orthorhombic InSnF5 (space group Immm, No. 71), (001) biaxial strain, ε = +0.75% by HSE -> calculated energy gap 3.15 eV
hexagonal SnCu (space group P6/mmm, No. 191) by GGA-PBEsol -> B0 86 GPa
trigonal CsLiNiF6 (space group P312, No. 149) by HSE -> calculated energy gap 4.63 eV
tetragonal C2HgN2 (space group I-42d, No. 122), at 1 gigapascals by rVV10 (remark: without LO-TO splitting) -> highest optical phonon frequency at Γ 2196 cm^-1; vs experiment: C2HgN2 (I-42d) at ambient pressure: highest zone-centre phonon = 2194 cm⁻¹ (infrared spectroscopy)
cubic LiTiRuP (space group F-43m, No. 216) by optPBE-vdW -> elastic tensor component C44 101.2 GPa, isotropic Poisson ratio (VRH) 0.311, polycrystalline longitudinal elastic wave velocity vl 6.453 km/s, S-wave velocity of the polycrystalline material 3.381 km/s, Debye temperature from elastic constants 479.7 K
tetragonal SrCu2In2 (space group I4/mmm, No. 139) by AM05 -> cell volume per atom 21.6 Å³ per atom
orthorhombic ordered Ga0.5Al0.5Sb (space group Pmn21, No. 31) by PET-OMat-S (machine-learned potential) -> Debye temperature from elastic constants 259.4 K
baddeleyite titanium dioxide, (001) biaxial strain, ε = +1.5% by PBEsol+DMFT -> max. long-lived d moment (PM state) 0.016 μ_B, max. instantaneous d moment 1.162 μ_B
monoclinic Sc4TiVCo6 (space group C2/m, No. 12) by r2SCAN+rVV10 (remark: doubtful) -> formation energy -0.30 eV/atom
monoclinic Cd3In2GaP3Se3 (space group Cm, No. 8) by HISS -> cell volume per atom 25.6 Å³ per atom
Ag6Zn (space group C2/m) by MACE-MPA-0 (machine-learned potential) -> formation energy -0.02 eV/atom
Ti8PbGe3 (space group Imm2), at 7.5 GPa by HSE -> cell volume per atom 15.5 Å³ per atom
hexagonal ordered Cd0.5Hg0.5O (space group P63/mmc, No. 194) by r2SCAN+D3(BJ)-ATM (remark: doubtful) -> static k value 8.4
orthorhombic VNb (space group Cmmm, No. 65) by r²SCAN -> DOS near EF (about ±0.2 eV) 1.480 states/eV per atom, ⟨vF⟩ 4.222 10⁵ m/s, intraband plasma frequency ωp (isotropic average) 7.495 eV, bulk resistivity × MFP, directional mean 4.456 10⁻¹⁶ Ω m²
monoclinic InClBr2 (space group Cm, No. 8) by r2SCAN+D3(BJ) -> formation energy -1.30 eV/atom
Fr2Na3Cl5 (space group C2/m) by r²SCAN -> maximum zone-centre phonon frequency ω_max of the modelled cell 198.1 cm^-1
tetragonal Ca2MgNBi (space group P4/mmm, No. 123) by DFT-LDA -> cell volume per atom 20.1 Å³ per atom
monoclinic Rb5TlC2O6F2 (space group Pm, No. 6) by r2SCAN+D3(BJ)-ATM -> calculated energy gap 4.32 eV
orthorhombic Sr2Ag (space group Pnnm, No. 58), at 2 gigapascals by HSE -> calculated energy gap 0.00 eV
2H-SnS2 (space group P-3m1) by r2SCAN+D3(BJ) -> calculated density 4.397 g/cm^3, mean NN distance 2.569 Å, lattice parameter along the a axis 3.659 Å, unit-cell edge length c 5.955 Å, mean Sn-site bond distance (CN = 6) 2.569 Å; vs experiment: density = 4.5 g/cm³ (hexagonal), a = 3.65, c = 5.88 Å (hexagonal)
tetragonal cadmium sulfide (CdS) (space group P42/mnm, No. 136), -2.4% axial strain in the [110] direction by evGW@r2SCAN -> calculated direct band gap 2.569 eV; vs experiment: unstrained CdS (wurtzite, P63mc): band gap = 2.42 eV (at Γ)
monoclinic TlSbF4 (space group C2, No. 5) by r²SCAN (remark: doubtful) -> hole conductivity effective mass (directional harmonic mean) 1.772 m_e
orthorhombic ordered HgS0.75Te0.25 (space group Pmn21, No. 31) by HSE -> formation energy -0.24 eV/atom
trigonal Ag2TeI6 (space group P-31m, No. 162) by MACE-MPA-0+D3(BJ) (machine-learned potential) -> polycrystalline shear modulus in the Voigt-Reuss-Hill approximation 6.10 GPa, Hill Young's modulus EH 15.93 GPa, elastic tensor component C11 29.35 GPa, elastic tensor component C12 12.52 GPa, elastic tensor component C13 6.57 GPa, elastic tensor component C33 18.70 GPa
orthorhombic GaAl2PSb2 (space group Imm2, No. 44) by sX-LDA -> calculated energy gap 0.81 eV
black phosphorus, -0.75% axial strain in the [100] direction by rVV10 -> DOS near EF (about ±0.2 eV) 0.023 states/eV per atom, strain energy 0.556 meV per atom, axial stress under uniaxial loading (tensile positive) -1.156 GPa
CsBaN3O6 (space group R3) by r²SCAN (remark: doubtful) -> hole conductivity effective mass (directional harmonic mean) 3.683 m_e
orthorhombic ZnGaPO (space group Pca21, No. 29) by HSE -> calculated energy gap 2.00 eV
orthorhombic NbMoRh2Pt2Zn2 (space group C222, No. 21) by r²SCAN -> formation energy -0.45 eV/atom
Y3GeS2 (space group P-3m1) by r²SCAN -> cell volume per atom 22.8 Å³ per atom
MgGaAl (space group Imma) by r2SCAN+SOC -> cell volume per atom 18.2 Å³ per atom
Pd4Ga (space group Cmmm) by HSE -> cell volume per atom 15.9 Å³ per atom